Simulation summary

Calculations on Pt substituting for Sn in D019 Ti3Sn (P63/mmc) (1 in 6) with SevenNet-l3i5 (machine-learned potential) yield a substitution energy of -0.69 eV.

With HSE, we obtain for Ta substituting for Y (15-fold site) in Y5Si3 (P63/mcm) (1 in 20) a substitution energy of 2.11 eV.

Calculations on Zn_Fe[0] in Y4FeZn3 (P4/mmm) (relative to the pure elements, supercell of 32 atoms) with r2SCAN+rVV10 (remark: doubtful: the run may have ended in a false, metastable or unconverged electronic or spin state) yield a formation enthalpy of -1.66 eV.

Calculations on a sheet of AsP (R-3m) (layer count 2) with HSEsol yield a calculated band gap E_g of 1.78 eV. Measurements on bulk P0.5As0.5 (alloy, Cmce) find a band gap of 0.26 eV (absorption edge from polarised infrared reflection).

Calculations on AlIn4P3Sb2 (Imm2) with r²SCAN yield a volume per atom of 27.8 Å3/atom.

With PBEsol+SOC, we obtain for the (0001) face of FeCu2Al4 (R-3m) (film 19.7 angstroms in thickness) a N(E) within ~0.2 eV of E_F of 0.448 states/eV per atom, a largest single-site spin moment (m_max) of 0.587 μ_B and a magnitude of the largest atomic orbital magnetic moment of 0.019 μ_B.

With AM05, we obtain for In_Cd in CsKCd2Sb2 (P-3m1) (substitution level 1/8) (remark: doubtful: the moment doesn't fit the electron count, so bands are partly filled on this k-mesh) a net μ_spin per cell of 0.555 μ_B and a largest single-site spin moment (m_max) of 0.089 μ_B.

With GGA-PBEsol, we obtain for the (101) face of Hf5Fe4Al (P4/mmm) (film 12.2 angstroms in thickness) a magnetization M of 0.16 Bohr magnetons per atom.

With LDA, we obtain for Cu5Ge (C2/m) a calculated band gap E_g of 0.00 eV.

With HSE, we obtain for the (100) face of CrPd8 (I4/mmm) (film 4.1 angstroms in thickness) (remark: not the ground state) a magnetization M of 0.25 Bohr magnetons per atom.

Calculations on a (110) film of NiCu4 (~8 Å slab cut parallel to {210} of the cubic parent structure, with Ru occupying the outermost Cu sites) with r²SCAN yield a magnetization M of 0.61 Bohr magnetons per atom.

Calculations on the (110) face of Heusler MnPd2In (film 8.9 angstroms in thickness) with GGA-PBEsol yield a N(E) within ~0.2 eV of E_F of 0.522 states/eV per atom and a largest single-site spin moment (m_max) of 4.158 μ_B.

Calculations on ordered Hg0.25Zn0.75Te (Cm) with MACE-MPA-0 (machine-learned potential) yield an isotropic shear modulus μ (Hill approximation) of 18.00 GPa, a Hill-averaged Young's modulus of 47.27 GPa, a ν_VRH of 0.313, a polycrystalline longitudinal sound velocity of 3.326 km s⁻¹, a transverse wave speed c_T in a polycrystalline solid of 1.736 km s⁻¹ and a Debye temperature Θ_D from the average sound velocity of 183.1 K.

Calculations on Ta_Mo in Rb2MoOBr5 (I4mm) (substitution level 1/4) with r2SCAN+rVV10 yield a net μ_spin per cell of 3 μ_B and a largest single-site spin moment (m_max) of 0.476 μ_B.

With PBEsol+DMFT, we obtain for the (110) surface of Hf5MoFe4 (P4/mmm) (4.4 Å film) a largest persistent d-electron local moment in the paramagnet of 0.505 μ_B, a maximum instantaneous local moment of a d shell of 1.810 μ_B and a QP mass enhancement of 1.345.

Calculations on the (100) face of TaB2 (I41/amd) (film 6.4 angstroms in thickness) with PET-MAD-S 1.6 (machine-learned potential) yield a surface energy of 2.61 J m-2.